Computed values

Within PBE0@PBE, vacancy-ordered double perovskite rubidium hexachlorotellurate(IV) ((001) in-plane biaxial strain of -3.6%, no out-of-plane cell relaxation) is found to have a calculated VBM–CBM gap of 3.95 eV. In the lab, unstrained Rb2TeCl6 (Fm-3m) shows an optical gap of 2.38 eV (300 K, diffuse reflectance).

Within LDA, beta-copper tetraiodomercurate in I-42m ((100) in-plane biaxial strain of +2.4%, no out-of-plane cell relaxation) is found to have a m_h* (harmonic average over directions) of 0.392 mₑ, an energy difference ΔE with respect to the unstrained lattice of 6.873 meV atom⁻¹ and an average in-plane stress (σ_xx + σ_yy)/2 (tensile > 0) of 1.450 GPa.

Within PBE, IrMn3N in Pm-3m ((001) biaxial strain, ε = -0.5%) (remark: doubtful) is found to have a volume per atom of 10.6 A^3/atom. As measured, unstrained IrMn3N (Pm-3m) has a volume of 11.98 Å³/atom (diffraction).

Zn2Ta in Fd-3m was studied in PET-OMat-S (machine-learned potential), where its Voigt–Reuss–Hill shear modulus equals 87.34 GPa, its modulus of elasticity (Hill average) equals 220.6 GPa, its elastic stiffness constant C11 equals 278.3 GPa, its elastic stiffness constant C12 equals 93.20 GPa and its elastic stiffness constant C44 equals 84.02 GPa.

ordered Mg0.5Zn0.5O in P3m1 was studied in GLLB-SC, where its electron effective mass equals 0.33 mₑ.

3C-carborundum (+1.5% shear deformation between [001] and [110]) was studied in PBE, where its energy difference ΔE with respect to the unstrained lattice equals 1.772 meV atom⁻¹ and its tangential stress equals 3.607 GPa.

Within PBE, a two-dimensional (2D) nanosheet of CdSn3O4 (remark: doubtful) is found to have a CBM depth below vacuum of 3.58 eV.

Within PBEsol, Pb2SnTiO6 in P4mm is found to have a calculated VBM–CBM gap of 2.22 eV.

IrO2 (iridium(IV) oxide) in P42/mnm was studied in RPBE, where its density of states within about 0.2 eV of the Fermi energy equals 0.519 states/eV per atom.

Within PBE, Sn2CuAg5 in Immm ((010) biaxial strain, ε = +2.4%) is found to have a longest Sn–neighbour distance in the first coordination sphere of 3.699 Å and a perpendicular strain ε_⊥ along the (010) normal of -2.684 %.

A two-dimensional (2D) nanosheet of ordered HfS1.5Se0.5 was studied in LDA, where its CBM depth below vacuum equals 5.42 eV.

Ag4Li2O3 in P-3m1 was studied in SevenNet-0 (machine-learned potential), where its compression modulus equals 32 GPa.